Computed values

When Fe2P-type Mn2P is calculated with r2SCAN, the resistivity times mean free path along worst axis is 23.0 ×10⁻¹⁶ Ω m² and the spin polarisation of current is -1 %.

We ran r2SCAN on Sc2Ge (space group #129) and found that its mean Bader basin volume (Sc) is 14.3 Å³ and its mean Bader basin volume (Ge) is 33.3 Å³.

We ran r2SCAN on Y6C2O3N (space group #12) and found that its mean Bader basin volume (Y) is 13.6 Å³, its mean Bader basin volume (C) is 18.4 Å³, its mean Bader basin volume (O) is 14.7 Å³ and its mean Bader basin volume (N) is 16.2 Å³.

When Ca2Cu2Ge3 (space group #63) is calculated with r2SCAN, the interband ε2 (3 eV) is 16 and the interband ε2 (5 eV) is 7.8.

We ran r2SCAN+rVV10 on Cs(C2HO4)(C2H2O4)·2H2O (space group #2) and found that its field gradient Vzz (Cs) is -6.05 ×10²¹ V/m², its field gradient's asymmetry (Cs) is 0.42, its quadrupole coupling size (Cs) is 0.501 MHz and its highest NQR line (Cs) is 0.105 MHz.

When TaCoRuIn (space group #216) is calculated with r2SCAN, the permittivity at 633 nm (ε1) is 20 and the permittivity at 633 nm (ε2) is 17.

We ran r2SCAN+rVV10 on RbAu3S2 (space group P-3m1) and found that its bulk modulus is 20 GPa.

When Zr6Ni20P13 (space group #174) is calculated with r2SCAN, the resistivity times mean free path along worst axis is 60.1 ×10⁻¹⁶ Ω m².

When Sc10Ga3Ge3 (space group #189) is calculated with r2SCAN, the mean Bader basin volume (Sc) is 13.7 Å³, the mean Bader basin volume (Ga) is 31.6 Å³ and the mean Bader basin volume (Ge) is 32.0 Å³.

When Ca3N2 (space group Pbcn) is calculated with r2SCAN, the mean electron effective mass is 0.31 m_e.

When HfNb3Al2C2 (space group #156) is calculated with r2SCAN, the states at Fermi level with spin-orbit coupling is 0.37 per eV per atom and the cohesive energy with spin-orbit coupling is 6.58 eV/atom.

We ran r2SCAN+rVV10 on CsTe3Se (space group P-1) and found that its theoretical least direct gap with spin-orbit coupling is 0.77 eV.

We ran r2SCAN on CuIn2S3Cl (space group #166) and found that its electron density of states mass is 0.23 m_e, its effective density of conduction states at 300 K is 2.8e+18 per cm³, its distance to the next conduction band is 0.74 eV, its hole mass is 1.5 m_e, its hole density of states mass is 5.9 m_e and its effective density of valence states at 300 K is 3.6e+20 per cm³.

We ran r2SCAN on BaV2F12 (space group #5) and found that its r2SCAN gap without the coupling is 3.49 eV.

When Nb2V3As2 (space group C2/m) is calculated with r2SCAN (remark: metallic, and in good metals electrons carry most of the heat), the bulk over shear modulus is 2.38, the longitudinal sound speed is 6.16 km/s, the transverse sound speed is 3.20 km/s, the mean sound speed is 3.58 km/s, the Debye temperature is 430 K and the minimum lattice thermal conductivity is 1.1 W/(m K).

We ran r2SCAN+U on Li2TiV2O6 (space group P-1) and found that its energy above hull is 43 meV/atom and its density is 3.96 g/cm³.

We ran r2SCAN on Pd5AgP2 (space group #71) and found that its states at the Fermi level is 0.39 per eV per atom.

We ran r2SCAN on half-Heusler ZrPtPb and found that its energy above hull is 0.0 meV/atom, its cohesive energy is 5.61 eV/atom, its density is 12.14 g/cm³ and its formation energy with spin-orbit coupling is -0.871 eV/atom.

We ran r2SCAN on BaGa12O19 (space group #186) and found that its volume is 10 Å³/atom.

When PdCrF6 (space group #2) is calculated with r2SCAN+U, the electron mass (at 19° from c) is 15 m_e.

When MgGeO3 (space group #11) is calculated with HSE06, the theoretical least direct gap is 5.22 eV and the theoretical band gap with spin-orbit coupling is 5.09 eV. In experiments on MgGeO3 (Pbca), the optical gap is 5.68 eV (polycrystal, 295 K, diffuse reflectance).

When Bi2Cu5B4O14 (space group #2) is calculated with r2SCAN, the formation energy is -1.6 eV/atom.

When CaAg4In8 (space group I4/mmm) is calculated with r2SCAN, the resistivity times mean free path along worst axis is 17.3 ×10⁻¹⁶ Ω m².

We ran r2SCAN on GdYO2(OH)2 (space group Pm) and found that its electron mass (along b) is 0.53 m_e, its electron mass (at 3° from a) is 0.68 m_e and its electron mass (at 3° from the normal to the ab plane) is 0.78 m_e.